Simulation summary

| formula | symmetry | system | method | result | measured |
|---|---|---|---|---|---|
| body-centered cubic niobium | - | - | revPBE | volume 18.4 Å3/atom | volume = 17.98 Å³/atom (diffraction) |
| L12 AlCu3 | No. 221 | - | PBE+D3 | density of states within about 0.4 eV of the Fermi energy 0.297 states/eV per atom; mixing energy relative to Cu and Al in the Fm-3m structure -209.6 meV/atom | - |
| rhombohedral MgSiSe3 | No. 148 | - | PBE0@PBE | calculated smallest direct gap 2.434 eV | - |
| pyrite-type ruthenium disulfide | - | - | GGA-PBE | calculated smallest direct gap 0.806 eV | smallest direct gap = 1.85 eV |
| B2 nickel monoaluminide | No. 221 | - | GGA-PBEsol | density of states within about 0.2 eV of the Fermi energy 0.413 states/eV per atom; average v_F 7.012 10⁵ m/s | - |
| cubic TaWMoRh | No. 216 | - | MACE-MPA-0 (machine-learned potential) | lowest zone-center optical phonon frequency (negative if imaginary) 112.5 1/cm | - |
| tetragonal SnSi3 | No. 115 | under uniaxial strain of -0.8% in the [100] direction | GGA-PBEsol | bulk modulus B_0 78 GPa | - |
| zinc-blende AlAs | F-43m | +4.5% uniaxial strain along [001] | LAK | ΔE vs. the undeformed cell 13.32 meV/atom; applied uniaxial stress (σ > 0 for tension) 4.188 GPa | - |